formula & space group & case & experiment & functional & magnetic moment [μB/atom] \\
\hline
orthorhombic ZrCr$_6$Ga$_2$Al$_4$ & Immm, No. 71 & - & - & PBE & 0.00 \\
rock-salt VN & Fm-3m & on the lattice of TiN & - & PBEsol & 0.00 \\
half-Heusler MnPtSb & - & - & saturation moment per atom = 1.373 μB (half-Heusler, MgAgAs-type C1b, single crystal, 2 K, SQUID-VSM magnetometry) & r2SCAN & 1.38 \\
Ti2Co2Cd & P4/mbm & - & - & PBE & 0.00 \\
TiBiFe2O6 & R3 & - & - & SCAN & 0.01 \\
orthorhombic Pt$_7$FeNi$_8$ & Fmmm, No. 69 & - & - & LDA & 0.60 \\
tetragonal SrCo$_2$As$_2$ & I4/mmm, No. 139 & - & - & PBE & 0.18 \\
Li8VO6 & R-3 & +2% biaxial strain in the (0001) plane & - & PBEsol & 0.07 \\